At the r2SCAN level, triclinic Bi6MgO20As4 (space group P-1) shows a V/N of 14.3 A^3/atom.

At the r2SCAN level, hexagonal Sr-Au-Ga compound SrAuGa (space group P6_3/mmc) shows a V/N of 25.2 A^3/atom.

At the r2SCAN+rVV10 level, monoclinic thallium aluminum fluoride Tl4AlF7 (space group C2/m) shows a V/N of 18.1 A^3/atom.

At the r2SCAN+U level, Rb3Sr2NpO6 (space group C2/m) shows a V/N of 18.7 A^3/atom.

At the r2SCAN level, hexagonal Y10Ge3As3 (space group P-62m) shows a V/N of 24.6 A^3/atom.

At the r2SCAN level, K3Nd2ErO6 (space group C2/m) shows a V/N of 17.0 A^3/atom.

At the r2SCAN level, IrAuIn3 (space group P2) shows a V/N of 22.5 A^3/atom.

At the r2SCAN level, cubic Ca-Mg-Cu compound Ca4MgCu (space group F-43m) shows a V/N of 32.2 A^3/atom.

At the r2SCAN level, tetragonal Y-Cu-Ga-Al compound Y2Cu3GaAl4 (space group P-4m2) shows a V/N of 17.4 A^3/atom.

At the r2SCAN level, monoclinic sodium aluminum oxide Na14Al4O13 (space group P2_1/c) shows a V/N of 13.3 A^3/atom. Measurements on it find a volume of 13.51 Å³/atom (diffraction).

At the r2SCAN level, Ca3Pd7Zn2 (space group R-3m) shows a V/N of 18.2 A^3/atom.

According to r2SCAN, monoclinic yttrium tungsten nitride YWN3 (space group Pm) has a V/N of 15.2 A^3/atom.

According to r2SCAN+rVV10, monoclinic potassium cadmium bromide K2Cd3Br8 (space group C2/m) has a V/N of 32.9 A^3/atom.

At the r2SCAN+rVV10 level, tetragonal strontium iridium nitride Sr2IrN (space group P4/mmm) shows a V/N of 26.9 A^3/atom.

At the r2SCAN level, NiCu3Al2 (space group Cmmm) shows a V/N of 12.1 A^3/atom.

At the r2SCAN level, orthorhombic scandium indium oxide Sc3InO (space group Cmcm) shows a V/N of 18.0 A^3/atom.

According to r2SCAN+rVV10, monoclinic sodium neptunium plutonium telluride Na3NpPu2Te6 (space group C2/m) has a V/N of 32.5 A^3/atom.

At the r2SCAN level, rhombohedral Sr-Ca-Au-Sn compound Sr3CaAu6Sn4 (space group R-3m) shows a V/N of 24.6 A^3/atom.

At the r2SCAN level, RhZn3 (space group Pmmn) shows a V/N of 13.5 A^3/atom.

According to r2SCAN, PbBiO2I (space group I4mm) has a V/N of 22.7 A^3/atom.

At the r2SCAN+rVV10 level, RbGeTe3 (space group P-1) shows a V/N of 37.0 A^3/atom.

According to r2SCAN+rVV10, La2AtBr5 (space group Pm) has a V/N of 32.7 A^3/atom.

According to r2SCAN, triclinic Ca-La-Ru compound CaLa3Ru (space group P1) has a V/N of 35.7 A^3/atom.

According to r2SCAN+rVV10, monoclinic PuTlGeS3 (space group P2_1/m) has a V/N of 26.1 A^3/atom.

According to r2SCAN, rhombohedral MgPb2TeO6 (space group R-3) has a V/N of 12.8 A^3/atom. Measurements on MgPb2TeO6 (Fm-3m) find a volume of 12.79 Å³/atom (diffraction).

According to r2SCAN, monoclinic lithium iridium oxide Li2IrO4 (space group C2/m) has a V/N of 11.0 A^3/atom.

According to r2SCAN, Bi14WO24 (space group I4/m) has a V/N of 16.4 A^3/atom.

According to r2SCAN, rhombohedral Ti-Co compound TiCo3 (space group R-3m) has a V/N of 11.6 A^3/atom. As measured, TiCo3 (Pm-3m) has a volume of 11.80 Å³/atom (diffraction).

At the r2SCAN level, SrYAuS3 (space group Cmcm) shows a V/N of 22.9 A^3/atom.

According to r2SCAN, orthorhombic palladium(IV) fluoride (space group Fdd2) has a V/N of 12.5 A^3/atom. Experiment gives it a volume of 12.57 Å³/atom (diffraction).

At the r2SCAN level, tetragonal rhodium titanium germanide Rh2TiGe (space group I4/mmm) shows a V/N of 14.1 A^3/atom.

According to r2SCAN, orthorhombic Sc-W-Fe compound ScWFe (space group Imma) has a V/N of 16.4 A^3/atom.